| crystal | space group | case | experiment | functional | remark | theoretical band gap [eV] |
|---|---|---|---|---|---|---|
| CdCu2GeTeSe3 | Cm, monoclinic | - | - | hybrid DFT (HSE06) | - | 0.8 |
| samarium molybdenum carbide (Sm2Mo2C3) | C2/m, monoclinic | - | - | r2SCAN+rVV10 | 4f levels left out | 0.0 |
| TlHP2O7 | P2_1/c, monoclinic | - | - | hybrid DFT (HSE06) | - | 3.9 |
| SnGa4As2S | I-42m, tetragonal | - | - | hybrid DFT (HSE06) | - | 1.1 |
| Na2MgHfO4 | P2/m | - | - | G0W0 with spin-orbit coupling | - | 6.9 |
| MgTeO4 | Cmcm, orthorhombic | - | - | hybrid DFT (HSE06) | - | 3.6 |
| AsS2 | C2/m, monoclinic | - | - | hybrid DFT (HSE06) | - | 1.6 |
| Bi2Ge2Te5 | P3m1, trigonal | spin-restricted | - | r2SCAN+D4 | - | 0.8 |
| CuZn2GaSe4 | I-4 | - | - | hybrid DFT (HSE06) | - | 1.6 |
| Zr5Sb3Se | P6_3/mcm, hexagonal | - | - | DFT-PBEsol | - | 0.0 |
| Rb2Pt(CN)4 | Imma | - | - | evGW0 | - | 4.8 |
| BiPbSe2F | P4/nmm, tetragonal | - | - | hybrid DFT (HSE06) | - | 1.2 |
| silver(I) selenate (Ag2SeO4) | Fddd, orthorhombic | - | - | G0W0 with spin-orbit coupling | - | 2.3 |
| Sr2(O2)F2 | C2/m | - | - | DFT (r2SCAN) | - | 3.9 |
| cadmium zinc oxide (Cd4ZnO5) | R3m, rhombohedral | - | Cd0.8Zn0.2O (alloy, Fm-3m): optical gap = 2.52 eV (film, Optical gap) | hybrid DFT (HSE06) | - | 1.1 |
| cesium neodymium copper telluride (CsNdCuTe3) | Cmcm, orthorhombic | - | - | hybrid DFT (HSE06) | 4f levels left out | 0.0 |